Computed values

Cu2Ir4TiZr in P4/mmm, under 2 GPa / SevenNet-l3i5 (machine-learned potential) (remark: doubtful: it relaxed to a cell whose proportions differ from the given one's by over 8%) / average volume per atom 14.8 Å³/atom
Zn5Te2SSe2 in P1, P1 order with 67% unlike pairs / r²SCAN+D4 / average volume per atom 23.9 Å³/atom
Cu2NbTi3 in P4/mmm, biaxially strained by -1.2% in the (100) plane / PBEsol / average volume per atom 14.9 Å³/atom
FePtBi6 in C2/m / PBEsol / average volume per atom 27.5 Å³/atom
PtTe5 in Cmmm / vdW-DF3-opt2 / average volume per atom 29.6 Å³/atom
Lu2GeBr2 in P-3m1 / r²SCAN+D3(BJ) / average volume per atom 27.2 Å³/atom
VMg2O3 in Immm / PET-OMat-S+D3(BJ) (machine-learned potential) / average volume per atom 9.8 Å³/atom
Cu4AuIr in Pmmm / PET-OMat-S (machine-learned potential) / average volume per atom 13.4 Å³/atom
B-Ta2O5, uniaxially strained by +2.25% along [100] / PBEsol / average volume per atom 12.1 Å³/atom [experiment: unstrained Ta2O5 (Pmmm): volume 12.73 Å³/atom (diffraction)]
BiIn2Au6 in C2/m / r2SCAN / average volume per atom 20.4 Å³/atom
AuY in Cmcm / PET-OMat-S (machine-learned potential) / average volume per atom 24.0 Å³/atom [experiment: AuY (Pm-3m): volume 22.54 Å³/atom (diffraction)]
Mn2W in Fd-3m / vdW-DF3-opt1 / average volume per atom 12.1 Å³/atom
Cd2SSe in P3m1 / Stillinger-Weber (force field) / average volume per atom 26.2 Å³/atom
BiPd2Te in P-6m2, uniaxially strained by -1.2% along [1-100] / r2SCAN / average volume per atom 22.2 Å³/atom
AlMnNb in P63/mmc, spins antiparallel between neighbouring (11-20) planes / HISS / average volume per atom 16.6 Å³/atom
Hf3PtS2Se6 in P2/m, -0.5% uniaxial strain along [010] / r²SCAN+D3(BJ) / average volume per atom 23.5 Å³/atom
InCuIrZr in F-43m / WC / average volume per atom 16.7 Å³/atom
Na2ScBiSe2S2 in P2/m / SevenNet-0+D3(BJ) (machine-learned potential) / average volume per atom 22.8 Å³/atom
Pd8Sn3 in C2/m, +4.5% uniaxial strain along [100] / r2SCAN / average volume per atom 16.3 Å³/atom
IrSn in P21/c / PBEsol / average volume per atom 17.4 Å³/atom [experiment: IrSn (P63/mmc): volume 19.05 Å³/atom (diffraction)]
Ir2RuZr in P4/mmm / SCAN / average volume per atom 15.0 Å³/atom
Na2SeS in P63mc, -1.6% biaxial strain in the (10-10) plane / LDA / average volume per atom 21.4 Å³/atom
Au8Li in I4/mmm / r²SCAN+rVV10 / average volume per atom 16.7 Å³/atom
CSe2 in Pbcn / HSE06+D3 / average volume per atom 34.0 Å³/atom
AgCoTi6 in I4/mmm / HSE06 / average volume per atom 16.0 Å³/atom
Fe3Si4 in C2/m, FM ordering / BEEF-vdW (remark: doubtful) / average volume per atom 13.0 Å³/atom
Hg5MgSe6 in R32 / r2SCAN / average volume per atom 29.0 Å³/atom
AlIn2BN4 in R3m / HSE06 / average volume per atom 11.7 Å³/atom
MgRb2IBr3 in Immm / PET-MAD-S 1.6+D3(BJ) (machine-learned potential) / average volume per atom 36.7 Å³/atom
Ga4InPAs4 in R3m / PBEsol / average volume per atom 23.2 Å³/atom
IrSb3Se3S5 in Cm / r²SCAN+rVV10 / average volume per atom 23.4 Å³/atom
MoMn2N in R3m, biaxially strained by -1% in the (11-20) plane / CHGNet 0.3.0 (machine-learned potential) / average volume per atom 11.1 Å³/atom